Simulation summary

Formula  Space group  System  Functional  Calculated band gap [eV]  lab value
Ag8Cd16Ga7AlS32  Cm  -  r²SCANh  2.29  -
KTl3Se2  C2/m, #12  -  r²SCANh  0.90  -
defect chalcopyrite HgGa2Se4  I-4  -  DFT-HSE06  1.89  band gap = 1.95 eV (single crystal, photoelectric measurements)
Hg2GeTe4  I-4, #82  -  DFT-HSE06  0.79  band gap = 0.4 eV (polycrystal, Goldsmid-Sharp estimate from the measured Seebeck maximum)
Ge2ON2  Cmc21  -  DFT-HSE06  4.37  -
Sc2GeTe4  C2/m, #12  -  DFT-HSE06  0.72  -
La2Ti2SiO9  P2_1/c, #14  -  DFT-r2SCAN  3.77  -
Sr3SbAs2  P-62m, #189  -  DFT-HSE06  0.37  -
orthorhombic Ta3N5  -  -  r²SCAN+rVV10  1.58  -
SrLaZnRuO6  P21  -  DFT-r2SCAN  1.35  -
MnFe14Rh  Cmmm, #65  -  DFT-r2SCAN  0.00  -
CoSbS  Pca2_1, #29  spin-paired calculation  r²SCAN+rVV10  0.73  CoSbS (Pbca): band gap = 0.62 eV (single crystal, 10 K, absorption edge in optical conductivity)